Simulation summary

PW91 run on CsI3 (cesium triiodide) in Pnma finished: theoretical smallest direct gap = 1.869 eV; vs measured: band gap 1.79 eV (single crystal)